tetragonal SrFePbBi (space group I4/mmm) by MACE-MPA-0 (machine-learned potential) (remark: not the ground state; without LO-TO splitting) -> highest Γ-point phonon frequency 173 cm^-1
HfGeO4 (space group I41/a) by DFT (PBE) -> average electron effective mass 0.75 m_0
rhombohedral TlLaAsCl (space group R3m) by PBE0@PBE -> theoretical band gap E_g 3.2 eV
cubic manganese sulfide (MnS) (space group Fm-3m) by DFT (PBEsol) (remark: without LO-TO splitting) -> highest Γ-point phonon frequency 256 cm^-1; vs measured: MnS (rock salt, Fm-3m): highest zone-centre phonon 185 cm⁻¹ (infrared reflectance)